DFT results

DFT-PBE gives Ni2PCl (space group P-4m2) (under biaxial strain of +1.6% in the (110) plane, other dimensions fixed) an average distance from each atom to its closest neighbor of 2.236 Å, a d_min(P–first shell) of 2.177 Å and a d_max from P to its first coordination shell of 2.177 Å.
MACE-MPA-0 (machine-learned potential) gives Sn2GeTe3 (space group P-3m1) an atomic volume of 30.7 Å³/atom.
RPBE+D3 gives 4H hexagonal Ag a density of states within about 0.2 eV of the Fermi energy of 0.279 states/eV per atom and an average band velocity magnitude at EF of 13.61 10⁵ m/s.
DFT (LDA) predicts that InAlO3 (space group R3c) (remark: doubtful: it includes the strain energy of another functional's geometry) has an enthalpy of formation of -2.58 eV per atom.
DFT-PBEsol gives B2 NiMn (space group Pm-3m) (remark: not the ground state) a density of states within about 0.4 eV of the Fermi energy of 0.840 states/eV per atom and a max. atomic spin moment ms of 3.300 μB.
DFT-PBEsol gives Si3C2Ge (space group Pmm2) (-0.8% biaxial strain in the (010) plane) (remark: doubtful: the k-mesh, or the interpolation on it, may be too coarse) a d_max from Ge to its first coordination shell of 2.393 Å and a strain perpendicular to the (010) plane of 0.506 %.
GW (G0W0 from PBE) predicts that MgRbF3 (space group Pm-3m) (with the lattice vectors of CsMgF3) has a calculated smallest direct gap of 10.73 eV.
DFT (LDA) gives GaIn3N4 (space group Pm) (remark: doubtful: so small a gap may close between the k-points) a calculated E_gap of 0.08 eV.
DFT-PBEsol gives Ge3TiO8 (space group P-43m) an enthalpy of formation of -1.67 eV per atom.
Experiment gives CuTi (P4/nmm) a volume of 14.22 Å³/atom (diffraction). DFT-PBEsol predicts that gamma-CuTi has an atomic volume of 13.8 Å³/atom.
HSE06@PBE gives Na6AsPO8 (space group P23) (at 5 GPa) a calculated smallest direct gap of 5.616 eV.
PBE0@PBE gives In4ZnMgO8 (space group F-43m) a calculated smallest direct gap of 3.659 eV.
DFT-PBEsol gives Pt3S4 (space group Fd-3m) (on the lattice of Ni3S4) an average distance from each atom to its closest neighbor of 2.176 Å and a mean first-shell distance at the Pt site of 2.227 Å.
r²SCAN+D3(BJ) gives TaPtS4 (space group P2/m) (at 0.5 GPa) an a-axis length of 5.602 Å, a lattice constant b of 3.503 Å, a lattice parameter c of 5.990 Å, a volumetric mass density of 7.124 g/cm3, an average distance from each atom to its closest neighbor of 2.420 Å and a d_min(Pt–first shell) of 2.416 Å.
DFT (LDA) predicts that NbTaAsP (space group Imm2) (pressure: 2.5 GPa) (remark: doubtful) has an average band velocity magnitude at EF of 3.311 10⁵ m/s.
DFT-r2SCAN gives MoIn2O6 (space group P42/mnm) a harmonic mean of the directional hole effective masses of 1.945 m0, an arithmetic mean of the Voigt and Reuss shear moduli of 74.64 GPa, a VRH Young's modulus of 198.0 GPa, a C11 of 230.7 GPa and a C12 of 171.6 GPa.
DFT-r2SCAN gives an isolated sheet of GaIn5S6 (with the lattice vectors of In5GaSe6) a calculated smallest direct gap of 1.622 eV.
DFT-PBE gives Hg4SSe2Te (space group Cm) (remark: doubtful: it includes the strain energy of another functional's geometry) an enthalpy of formation of -0.12 eV per atom.
DFT-PBEsol predicts that SnKCsCl6 (space group P4/nmm) has a calculated E_gap of 2.47 eV.
DFT-PBE gives NbZrPb2O6 (space group P4/mmm) (under uniaxial strain of +1% in the [001] direction) an atomic volume of 14.3 Å³/atom.
DFT-PBE predicts that HfCrCN (space group R3m) (at 5 GPa) has a net magnetic moment μ of 0.60 Bohr magnetons per atom.
In the lab, unstrained CrTe (NiAs type, P63/mmc) shows an ordered moment of 2.45 μB (for Cr). DFT (LDA) predicts that NiAs-type CrTe (biaxially strained by -1.2% in the (11-20) plane) has a density of states within about 0.2 eV of the Fermi energy of 0.706 states/eV per atom, a DOS spin polarization near EF of 38.96 %, a max. atomic spin moment ms of 3.638 μB, an E_strained − E_unstrained of 2.008 meV per atom and an average in-plane stress (tensile positive) of -1.123 GPa.
DFT-PBEsol predicts that half-Heusler LuNiBi (space group F-43m) (remark: doubtful: the gap is so narrow that the bands may be crossed or inverted) has a calculated smallest direct gap of 0.280 eV.
PBE+U predicts that NbVLi2O6 (space group R3) has a calculated E_gap of 2.73 eV.
rSCAN gives NbVSiN (space group R3m) (pressure: 6 GPa) a density of states within about 0.2 eV of the Fermi energy of 0.921 states/eV per atom and an average band velocity magnitude at EF of 3.018 10⁵ m/s.
PET-OMat-S (machine-learned potential) gives NiCoFe2 (space group P4/mmm) an atomic volume of 11.4 Å³/atom.
MACE-MPA-0+D3(BJ) (machine-learned potential) gives Ruddlesden–Popper Sn2Ba3O7 an enthalpy of formation of -2.54 eV per atom.
DFT-PBEsol gives ZnSnO2 (space group P4/nmm) a CBM effective mass of 0.38 m0.
DFT-PBEsol predicts that Pt2Ge (space group P63/mmc) has a volumetric mass density of 16.75 g/cm3, an average distance from each atom to its closest neighbor of 2.569 Å, an a-axis length of 4.204 Å, a lattice parameter c of 5.993 Å and a mean first-shell distance at the Pt site of 2.825 Å.
PET-OMat-S (machine-learned potential) predicts that PbBaO2S (space group P4/mmm) (pressure: 4.5 GPa) has an atomic volume of 19.5 Å³/atom.
DFT (LDA) gives ScYO3 (space group P2/m) (biaxially strained by -0.5% in the (001) plane) a harmonic mean of the directional hole effective masses of 0.871 m0.
DFT (LDA) predicts that GaCa2Sb (space group Amm2) has an atomic volume of 26.0 Å³/atom.